DFT results

| Formula | Symmetry | System | Theory | Remark | Volume [Å³/atom] | measured |
|---|---|---|---|---|---|---|
| hexagonal close-packed Ta | - | - | EAM (force field) | doubtful: it relaxed to a cell whose proportions differ from the given one's by over 8% | 18.6 | Ta (P-421m): volume 18.41 Å³/atom (diffraction) |
| Ga2B2PSb3 | R3m | - | PBE | - | 21.9 | - |
| W6ZnSiSe6 | P-6 | - | GFN1-xTB (tight binding) | - | 19.9 | - |
| Y2OTe2 | P-6m2 | +1% uniaxial deformation along [0001] | AM05 | - | 27.1 | - |
| TiMo3Fe8 intermetallic | P3m1 | -1.5% uniaxial deformation along [0001] | LDA | - | 11.3 | - |
| Al2PAs | P3m1 | at p = 0.5 GPa | LDA | - | 21.1 | - |
| Hf2GeSiO8 | I-4 | - | PBE | - | 10.2 | - |
| barium strontium titanium oxide (BaSr2Ti3O9) | P4/mmm | - | PBEsol | - | 12.1 | - |
| PdIr3GeSi3 | Pm | - | PBEsol | - | 14.6 | - |
| Hg2Ca2AsSb | P4mm | - | PBE | - | 31.9 | - |
| SiGe | P63/mmc | - | GFN1-xTB (tight binding) | - | 18.6 | - |
| In2AlAs2Sb | P3m1 | - | PBEsol | - | 28.4 | - |
| SiGeC2 | P-6m2 | - | LDA | - | 14.3 | - |
| Mn2SeTe | P-6m2 | - | PBE | not the ground state | 21.1 | - |
| HfTi3C2N2 | Pmm2 | -1.5% uniaxial strain along [010] | PBEsol | - | 10.1 | - |
| ScInO3 | R32 | +1.6% uniaxial strain along [11-20] | PET-OMAD-S (machine-learned potential) | - | 12.2 | - |
| gallium aluminum phosphide (Ga2AlP3) | Cm | - | PBE | - | 21.2 | - |
| titanium molybdenum nitride (Ti3Mo5N8) | Pmm2 | - | r2SCAN | - | 9.9 | - |
| HgZnS2 | P63mc | - | r2SCAN | - | 22.7 | - |
| AlGa5P3As3 | Pmm2 | - | PBEsol | - | 21.4 | - |
| ZrMnAuIn | P4mm | +3% biaxial strain in the (110) plane | SevenNet-l3i5 (machine-learned potential) | doubtful: it relaxed to a cell whose proportions differ from the given one's by over 8% | 18.9 | - |
| WTaCN | P3m1 | - | PBEsol | - | 10.6 | - |
| Si2GeO6 | C2 | - | rigid-ion Morse (force field) | - | 13.7 | - |
| lanthanum yttrium scandium oxide (LaYSc2O6) | R32 | - | PBE | - | 13.2 | - |
| TaCo2Al intermetallic | P4/mmm | - | r2SCAN | - | 12.6 | - |
| Pd6AlBi intermetallic | P4/mmm | - | PBEsol | - | 15.5 | - |
| tantalum tungsten titanium nitride (TaWTi2N4) | P3m1 | +0.8% uniaxial deformation along [0001] | CHGNet 0.3.0 (machine-learned potential) | - | 10.3 | - |
| GaIn3Se2S2 | P3m1 | - | PBE+D3(BJ) | - | 26.5 | - |
| 2H-MnBaO3 | P63/mmc | - | SevenNet-l3i5 (machine-learned potential) | not the ground state | 14.4 | volume 13.54 Å³/atom (diffraction) |
| titanium molybdenum sulfide (TiMo3S8) | P-6m2 | - | GFN1-xTB (tight binding) | doubtful: it relaxed to a cell whose proportions differ from the given one's by over 8% | 17.8 | - |
| scandium gallium nitride (ScGaN2) | Cm | - | RPBE | - | 13.5 | - |
| MgTaSc2 | Pmm2 | at 8 GPa | PBEsol | - | 19.0 | - |